DFT results

| Crystal | Space group | Case | Method | Remark | Ionization potential [eV] | experiment |
|---|---|---|---|---|---|---|
| Bi2 O2 Se1(101) surface | I4/mmm | 3.7 Å film | DFT-PBEsol | - | 5.14 | Bi2 O2 Se1 (I4/mmm): ionisation energy 5.1 eV (n-type, valence band level) |
| ε-Bi2O3 | Pccn | (001) surface, 11.2 Å film | DFT-PBEsol | - | 5.61 | - |
| tetragonal TlInTe<sub>2</sub>(100) surface | I4/mcm | 12.6 Å film | HSE06@PBE | - | 5.66 | - |
| Hf1 N2 O2 W1(010) surface | Pc | 5.0 Å film | DFT-PBEsol | - | 7.41 | - |
| TiS | P-6m2 | (11-20) surface, 6.5 Å film | BLYP | - | 3.62 | - |
| Mo1 Se2 Te2 W1 | - | two-dimensional (2D) nanosheet | HSE06@PBE | - | 5.00 | - |
| Cl1 Li1 | - | film, in (10-10) orientation,, about 14 Å thick, with F for the outermost Cl | HSE06@PBE | - | 8.07 | - |
| Al2 As1 B1 P2(100) surface | Imm2 | 5.5 Å film | SCAN | - | 5.59 | - |
| Ca1 F6 Sr2(11-20) surface | P-3m1 | 7.9 Å film | PW91 | - | 6.65 | - |
| Pt1 Se2 Te2 Ti1 | Cm | two-dimensional (2D) nanosheet, 3 layers | DFT (r2SCAN) | doubtful | 4.79 | - |
| NaCl-type MgSe(001) surface | - | 13.6 Å film | HSE06@PBE | - | 5.85 | - |
| alpha-PbF2 | Pnma | (001) surface, 11.5 Å film | HSE06@PBE | - | 7.34 | - |
| GaBO2S | Ima2 | (010) surface, 9.0 Å film | DFT-PBEsol | - | 6.29 | - |
| Cd4 S1 Se3(010) surface | Cm | 8.7 Å film | HSE06@PBE | - | 6.48 | - |
| Cs2 K1 Rb1 S6(010) surface | Cm | 11.4 Å film | HSE06@PBE | - | 5.14 | - |
| Al4PAsSb2 | Cm | (010) surface, 6.2 Å film | DFT (LDA) | - | 5.16 | - |
| Ge3 S1 Se1 Te1(11-20) surface | P3m1 | 4.0 Å film | PBE0@PBE | - | 5.60 | - |
| R8 Si(10-10) surface | - | 6.1 Å film, hydrogen-capped | hybrid DFT (HSE06) | - | 5.46 | - |
| NbMo2ReS8 | Pm | sheet, 1 layer | rev-vdW-DF2 | - | 5.61 | - |
| Cr1 Si1 Te3 | R-3 | two-dimensional (2D) nanosheet, 1 layer | hybrid DFT (HSE06) | - | 5.22 | - |
| O2 Pb1 Zn1(010) surface | P2<sub>1</sub>/m | 16.5 Å film | DFT (r2SCAN) | doubtful: the cells may differ in a second way, such as a distortion that only some of them made, so their differences needn't come from the stated change | 5.03 | - |
| Ge1 O4 Si1(100) surface | Pmn2<sub>1</sub> | 7.0 Å film | DFT-PBEsol | - | 6.94 | - |
| MgZn4S5 | Imm2 | (100) surface, 3.8 Å film | r2SCAN+D4 | - | 6.46 | - |
| Sb2 Se3 | Pnma | two-dimensional (2D) nanosheet, 1 layer | PBE0@PBE | - | 5.83 | Sb2 Se3 (orthorhombic, Pbnm setting, Pnma): ionisation energy 5.13 eV ((100) face, XPS valence band edge and secondary electron cut-off) |